DFT results

Compound & Symmetry & System & Method & Result & experiment \\
\hline
NaOCN & R3m & - & r2SCAN & volume 13.9 Å^3/atom & volume 13.93 Å³/atom (diffraction) \\
ordered K$_{1.5}$Na$_{0.5}$PO$_3$F & P$\bar{3}$m1 & - & r2SCAN & magnetic moment 0.00 μB per atom & - \\
TaAs & I4$_1$md & - & r²SCAN+DMFT at 600 K with a fixed double counting & minimum of the magnetic-ion character at the VBM and at the CBM (DMFT, 0 if gapless or if the gap is set by a wide band) 0.00 % & - \\
VGa$_2$O$_4$ & Imma & element: V & PBEsol+U+V (U and V by linear response) & largest atomic magnetic moment from PBEsol+U+V 2.22 μ_B & - \\
chalcopyrite BeSnAs2 & I-42d & - & r²SCAN+rVV10 & formation enthalpy -0.26 eV/atom & - \\
Hf$_4$CN$_3$ & R$\bar{3}$m & - & r2SCAN & density ρ 13.48 g/cm³; decomposition energy (negative if stable) 23 meV/atom; atomisation energy per atom 7.65 eV/atom; electronic DOS g(E$_F$) 0.26 per eV per atom & - \\
Cu$_6$BaAs$_2$ & P4/mmm & - & optB86b-vdW & calculated band gap E$_g$ 0.00 eV & - \\
Mg$_2$Ge$_3$O$_8$ & C2/m & - & r2SCAN & density ρ 4.88 g/cm³; decomposition energy (negative if stable) 37 meV/atom; atomisation energy per atom 5.10 eV/atom & - \\
CuNi$_3$ & I4/mmm & (1 1 1) surface plane & r2SCAN & E$_{surf}$ 2.26 J/m^2 & - \\
alpha-Ta5Si3 & I4/mcm & - & PBEsol & density ρ 13.15 g/cm³; decomposition energy (negative if stable) -58 meV/atom; electronic DOS g(E$_F$) 0.36 per eV per atom & density 13.06 g/cm³ (given as specific gravity) \\
Sc$_2$Ba$_3$O$_5$Cl$_2$ & I4/mmm & - & r2SCAN & formation enthalpy -3.37 eV/atom & - \\
chalcopyrite CuGaTe2 & I-42d & - & r2SCAN & volume 27.3 Å^3/atom & - \\